Calculated properties

[r2SCAN+U] Li4Fe3CrO8 in P-4m2: net magnetization = 0.0 μB/atom
[r²SCAN] Mn3FeOs4 in Im-3m: largest atomic magnetic moment = 3.31 Bohr magnetons, saturation magnetic polarisation J_s = 1.40 T, absolute spin polarisation at the Fermi level = 73 %, energy of the lowest non-ferromagnetic order relative to the ferromagnetic state = 41 meV per magnetic atom
[r2SCAN+U+rVV10] VF2 in P-3m1: net magnetization = 0.0 μB/atom
[r²SCAN] CuV3O9 in C2/c: net magnetization = 0.0 μB/atom
[r²SCAN] Sr4HfIr2TaO12 in P-1: largest atomic magnetic moment = 0.33 Bohr magnetons, saturation magnetic polarisation J_s = 0.05 T, absolute spin polarisation at the Fermi level = 91 %, energy of the lowest non-ferromagnetic order relative to the ferromagnetic state = 11 meV per magnetic atom
[HSE06] NaMo3Se3 in P63/m: calculated electronic band gap = 0.3 eV
[r²SCAN] AgCuO2 in C2/m: mass loss as O2 in the first decomposition step = 7.9 %
[r2SCAN+U] CaNiSi2O6 in C2/c, (010) surface: surface formation energy = 1.1 J m-2
[HSE06] m-ZrO2: calculated E_g^dir = 5.26 eV; vs experiment: smallest direct gap 5.3 eV (monoclinic, electron energy loss spectroscopy)
[r2SCAN+rVV10] Ba11Ca6MgB12N24 in Cm: net magnetization = 0.0 μB/atom
[r²SCAN] TiV2Tc2 in R-3m: heat of formation = -0.4 eV per atom
[r²SCAN] SrV2O5 in Pmmn, (021)-oriented surface: surface formation energy = 0.8 J m-2
[r²SCAN] La2Pd2O7 in Fd-3m: heat of formation = -2.0 eV per atom
[r2SCAN+rVV10] Sn2Ta2O7 in P1, (100)-oriented surface (remark: may be polar): surface formation energy = 0.6 J m-2
[HSE06] Cu2TiO3 in P4/mmm: net magnetization = 0.0 μB/atom
[r²SCAN] Zr20Sb12N3I in P-31m: net magnetization = 0.0 μB/atom